First-principles data

When Ba2In2O5 (Ima2) is calculated with B3LYP, the calculated Eg^dir is 2.538 eV. Experiment gives it an optical gap of 2.94 eV (at an unstated temperature, by diffuse reflectance spectroscopy, on a polycrystal).
When C6H4ClNO2 (P1) is calculated with rVV10 (remark: without LO-TO splitting), the top zone-centre optical mode is 3136 cm^-1.
We ran DFT-r2SCAN on dilithium oxide (P42/mnm) (-2.4% biaxial strain in the (110) plane) and found that its calculated band gap is 4.1 eV. In experiments on unstrained Li2O (Fm-3m), the optical gap is 6.6 eV (optical absorption).
We ran B3PW91 on K2Ag2ThS4 (C2/m) (+1.6% uniaxial strain along [100], other dimensions held) and found that its calculated band gap is 2.8 eV.
When Sc2GaSi2 (P4/mbm) is calculated with HISS (remark: without LO-TO splitting), the top zone-centre optical mode is 470 cm^-1.
We ran DFT-r2SCAN on 1:2 ordered perovskite barium calcium tantalate and found that its unit cell dimension a is 5.908 Å, its c is 7.298 Å, its density ρ is 7.212 g/cm³, its ⟨dNN⟩ is 2.182 Å, its minimum first-shell distance around Ca is 2.269 Å and its distance from Ca to its farthest first-shell neighbor is 2.269 Å. Measurements on Ba3CaTa2O9 (P-3m1) find a = 5.903, c = 7.274 Å (powder, time-of-flight neutron diffraction).
When indium mononitride (P-6m2) is calculated with DFT-r2SCAN, the enthalpy of formation is 0.5 eV per atom. In the lab, InN (wurtzite, P63mc) shows a formation enthalpy of -4.6 kcal/mol (298 K).
We ran DFT-r2SCAN on Cu2HgSnTe4 (I-42m) (remark: without LO-TO splitting) and found that its top zone-centre optical mode is 187 cm^-1.
When ordered Mg1.5Zn0.5SnO4 (R-3m) is calculated with BLYP, the electron effective mass is 0.27 mₑ.
When Sc2AuIn (P4/mmm) (at 0.5 GPa) is calculated with HISS, the calculated band gap is 0.0 eV.
When calcium indium oxide (Fd-3m) is calculated with M05, the calculated Eg^dir is 4.574 eV. When CaIn2O4 (Pnma) is measured, the band gap is 3.2 eV (powder, approximate, RuO2-loaded photocatalyst).
When CsK3Au2P2 (Pm) is calculated with DFT-r2SCAN, the lowest zone-center optical phonon frequency (negative if imaginary) is 38.14 cm^-1.
When CsKS (P4/nmm) is calculated with PET-OMAD-S+D3(BJ) (machine-learned potential), the lowest zone-center optical phonon frequency (negative if imaginary) is 49.01 cm^-1.
When TiNbAl (Imm2) is calculated with DFT-PBEsol, the enthalpy of formation is -0.2 eV per atom.
We ran PET-OMat-S (machine-learned potential) on RbReCl6 (R-3) and found that its lowest zone-center optical phonon frequency (negative if imaginary) is 27.19 cm^-1.
When NbNiCuAl (F-43m) is calculated with DFT-HSE06, the DOS near EF (about ±0.2 eV) is 0.400 states/eV per atom, the ⟨vF⟩ is 5.201 10⁵ m/s, the shear modulus (VRH average) is 59.81 GPa, the VRH-averaged elastic modulus E is 161.5 GPa, the elastic stiffness coefficient c11 is 220.8 GPa and the elastic stiffness coefficient c12 is 158.5 GPa.
We ran rSCAN on Ca2ScRuO6 (Fm-3m) (remark: not the ground state) and found that its enthalpy of formation is -2.7 eV per atom.
We ran DFT-r2SCAN on Sc5C (R-3m) and found that its DOS near EF (about ±0.2 eV) is 1.384 states/eV per atom, its shear modulus (VRH average) is 30.48 GPa, its VRH-averaged elastic modulus E is 79.36 GPa, its elastic stiffness coefficient c11 is 136.3 GPa, its elastic stiffness coefficient c12 is 48.61 GPa and its elastic stiffness coefficient c13 is 25.69 GPa.
We ran DFT-HSE06 on NbNi2Al (P4/mmm) and found that its K0 is 192 GPa.
We ran DFT-HSE06 on HgIn2Se2 (R-3m) and found that its enthalpy of formation is -0.5 eV per atom.
We ran PET-OMat-S (machine-learned potential) on K2ThSb2 (P-3m1) and found that its K0 is 17 GPa.
We ran DD-r²SCANH on ordered AuAlS0.5Te0.5Se (C2) and found that its calculated Eg^dir is 2.307 eV.
When zinc hexafluorostannate (P312) is calculated with DFT-HSE06, the calculated Eg^dir is 6.510 eV.
When Li2CdSnSe2Te2 (C2) is calculated with DFT-HSE06, the calculated Eg^dir is 1.862 eV and the orientationally averaged effective hole mass (harmonic average) is 0.483 mₑ.
When CuGa2AsSe2 (I-4m2) is calculated with DFT (LDA), the volume is 21 Å3/atom.
We ran AM05 on ZnInGaSe2STe (P1) (remark: doubtful: it includes the strain energy of another functional's geometry) and found that its E_mix (ref. ZnInGaSe3Te and ZnInGaS3Te, both P1) is 1.736 meV atom⁻¹.
When HfPtPdCu (I-4m2) (+1.6% biaxial strain in the (001) plane) is calculated with rMS-RPBEl, the DOS near EF (about ±0.2 eV) is 0.362 states/eV per atom, the ⟨vF⟩ is 5.648 10⁵ m/s and the average in-plane stress (tensile positive) is 3.876 GPa.
We ran PET-OMat-S (machine-learned potential) on HfZrTaCu (I4/mmm) and found that its volume is 19 Å3/atom.
We ran TASK on rhombohedral tetraaluminium tricarbide (-1.2% uniaxial strain along [11-20]) and found that its calculated band gap is 1.9 eV. Measurements on unstrained Al4C3 (R-3m) find a band gap of 3.0 eV (approximate value).
When HfTiZrPd (P4mm) is calculated with SevenNet-0 (machine-learned potential) (remark: without LO-TO splitting), the top zone-centre optical mode is 183 cm^-1.
When Cu7Ge (Fm-3m) is calculated with DFT-r2SCAN, the enthalpy of formation is 0.0 eV per atom.
We ran DFT-HSE06 on PbCd3TeSSe2 (Cm) (on the lattice of PbZn3TeSSe2) (remark: doubtful: a control may not isolate what it is meant to, or may not be quite as described) and found that its calculated band gap is 2.0 eV.